First-principles data

Formula & Space group & Case & Theory & Volume [Å³ per atom] & experiment \\
\hline
Ba4PtP & P2/m & -0.5% biaxial strain in the (010) plane & r2SCAN & 48.4 & - \\
V3TaCN & Cm, No. 8 & - & PBEsol & 11.3 & - \\
BiK2LiF6 & R-3, No. 148 & - & WC & 15.7 & - \\
wurtzite magnesium selenide & P63mc, No. 186 & +1.2% (11-20) biaxial strain & r2SCAN & 26.5 & - \\
GaRh3 & Pm-3m, No. 221 & - & HSE06 & 13.7 & - \\
Ba2H2BrI & P4mm, No. 99 & - & PBEsol & 26.0 & - \\
ordered LiMg0.5Hg0.5N & R3m, No. 160 & - & PBEsol & 11.7 & - \\
AuCuY2 & Fm-3m, No. 225 & - & HSE06 & 22.3 & - \\
SnPb2CaTe4 & P2/m, No. 10 & +1.2% uniaxial deformation along [001] & optPBE-vdW & 34.9 & - \\
3C-silicon carbide & F-43m, No. 216 & +0.5% (110) biaxial strain & Tersoff (force field) & 9.9 & unstrained SiC (F-43m): volume = 10.35 Å³/atom (diffraction) \\
Ga2InP2As & I-4m2, No. 119 & 1.5 GPa & r2SCAN & 22.4 & - \\
Hf2CGe & R3m, No. 160 & - & MACE-MPA-0 (machine-learned potential) & 16.0 & - \\